First-principles data

DD-RSH-CAM predicts that GeO6PbSe (P312, #149) (on the lattice of PbGeTeO6) has a theoretical smallest direct gap of 4.005 eV. HSE06+D3 predicts that C10H4F2O2Se (Pnma, #62) has a theoretical smallest direct gap of 4.410 eV, a shear modulus (Hill average) of 4.62 GPa, a Young's modulus (Hill average) of 12.16 GPa and a Poisson's ratio (Hill average) of 0.315. HSE gives ordered Na0.5Li0.5RuS3 (C2, #5) a theoretical smallest direct gap of 1.339 eV. MS2 predicts that AcInOS2 (P4/nmm, #129) has a theoretical smallest direct gap of 1.862 eV. r²SCAN gives HgPb5S3Te3 (P3m1, #156) a theoretical smallest direct gap of 0.969 eV. HSE predicts that Ag2S3SeSnSr (P1, #1) (+1.5% uniaxial strain along [010], other dimensions held) (remark: doubtful: a control may not isolate what it is meant to, or may not be quite as described) has a theoretical smallest direct gap of 1.891 eV, an energy relative to the unstrained cell of 0.646 meV/atom and a uniaxial stress, positive in tension of 0.629 GPa. GGA-PBEsol gives ordered RuAs1.5P0.5 (Pm, #6) (-2.4% biaxial strain in the (001) plane) a theoretical smallest direct gap of 0.887 eV. HSE predicts that BiF6Rh (R-3, #148) has a theoretical smallest direct gap of 4.045 eV. LDA gives Hf4SnS9Se (P3m1) (at 2 GPa) a theoretical smallest direct gap of 1.211 eV. LDA predicts that Mg3N4PbSr (Cm, #8) (+1.5% uniaxial strain along [001]) has a theoretical smallest direct gap of 0.398 eV. optPBE-vdW gives MgBi2Te4 (R-3m) a theoretical smallest direct gap of 0.689 eV. r2SCAN+rVV10 gives Lu2O5Se (Aem2, #39) a theoretical smallest direct gap of 3.266 eV. HLE16 predicts that AgH4Rb3 (Imm2, #44) has a theoretical smallest direct gap of 3.475 eV. r²SCAN predicts that ordered Pb2CdTe0.5S0.5Se2 (C2, #5) (-1.6% biaxial strain in the (100) plane) has a theoretical smallest direct gap of 0.724 eV. DD-RSH-CAM gives Ca3Ga3O14SbSi2 (P321, #150) a theoretical smallest direct gap of 7.545 eV. r2SCANh predicts that Al4HgSb4Te (R3m, #160) has a theoretical smallest direct gap of 1.749 eV. evGW@r2SCAN gives Mg2CdZnO4 (P3m1) (-1.2% biaxial strain in the (0001) plane) a theoretical smallest direct gap of 2.888 eV. HSE predicts that GeHfO8Zr2 (Cmmm, #65) has a theoretical smallest direct gap of 4.000 eV. DD-RSH-CAM gives C5H4N2O2 (P21/m) (-3% uniaxial strain along [010], other dimensions held) a theoretical smallest direct gap of 6.502 eV. GW (G0W0 from r2SCAN) gives BiSbSe3 (P21/m, #11) a theoretical smallest direct gap of 0.906 eV. GGA-PBEsol predicts that orthorhombic Cu2Se4SiZn (at 1 GPa) has a theoretical smallest direct gap of 0.541 eV. Measurements on Cu2Se4SiZn (wurtz-stannite, Pmn21) at ambient pressure find a smallest direct gap of 2.35 eV (300 K). HSE06+D3 gives H6Si2Zn (P21/c, #14) a theoretical smallest direct gap of 3.794 eV. LDA predicts that C5H6IN3O2 (P212121) has a theoretical smallest direct gap of 1.295 eV. In the lab, C5H6IN3O2 (P212121) shows an optical gap of 2.53 eV (UV-Vis transmission cutoff). HSE gives ordered Ga0.25Al0.75Sb0.25As0.75 (P3m1, #156) (-1.2% biaxial strain in the (0001) plane) a theoretical smallest direct gap of 0.789 eV, an energy relative to the unstrained cell of 3.559 meV/atom and a mean in-plane stress, positive in tension of -2.045 GPa.